Task: estimate the PBEsol result for Cs2F4OSTe (Cm).
Answer: atomic volume 22.4 Å^3/atom

In experiments on HgS (P3221), the volume is 23.55 Å³/atom (diffraction).
Q: What does PET-OMAD-S+D3(BJ) (machine-learned potential) give for α-mercury(II) sulfide?
A: The atomic volume is 21.5 Å^3/atom.

Q: What does PBEsol give for Ca2CuGa (Fm-3m)?
A: The atomic volume is 22.5 Å^3/atom.

Q: What does PBEsol give for Al3Hf2MnTi (P6mm)?
A: The atomic volume is 16.3 Å^3/atom.

Q: What does PBEsol give for CoCu2Pd2 (P3m1) (pressurized to 16 GPa)?
A: The atomic volume is 12.7 Å^3/atom.

Task: estimate the r2SCAN result for Pt3SiSn2Ti3 (P3m1).
Answer: atomic volume 18.8 Å^3/atom

Q: What does MACE-MPA-0+D3(BJ) (machine-learned potential) give for stannite CZGeS (ε_[001] = +0.8%, uniaxial)?
A: The atomic volume is 18.4 Å^3/atom.

Q: What does LDA give for AsBiTe (C2/m) (pressurized to 1 GPa)?
A: The atomic volume is 29.2 Å^3/atom.

Task: estimate the HISS result for TiNi4 (I4/m).
Answer: atomic volume 11.1 Å^3/atom

In the lab, unstrained ZnO (P63mc) shows a volume of 11.90 Å³/atom (293 K, diffraction).
Q: What does AM05 give for zincite (zinc monoxide) ((10-10) in-plane biaxial strain of -1.5%)?
A: The atomic volume is 11.8 Å^3/atom.

Task: estimate the PBEsol result for AuCs3I2 (I4/mmm).
Answer: atomic volume 52.7 Å^3/atom

Task: estimate the BEEF-vdW result for Ag3Cu3La4Pt2 (Fmm2) (remark: doubtful: it relaxed to a cell whose proportions differ from the given one's by over 8%).
Answer: atomic volume 23.6 Å^3/atom

Q: What does PET-MAD-S 1.6 (machine-learned potential) give for C4MoTi2V (P2/m)?
A: The atomic volume is 9.9 Å^3/atom.

Task: estimate the PET-MAD-S 1.6 (machine-learned potential) result for ordered Ba0.5Ca0.5F2 (Cmc2_1).
Answer: atomic volume 17.6 Å^3/atom

Task: estimate the vdW-DF3-opt1 result for AlGa2P2Sb (Imm2).
Answer: atomic volume 23.1 Å^3/atom

Task: estimate the HISS+SOC result for ordered TaNbGe0.5Si0.5 (P4mm).
Answer: atomic volume 16.5 Å^3/atom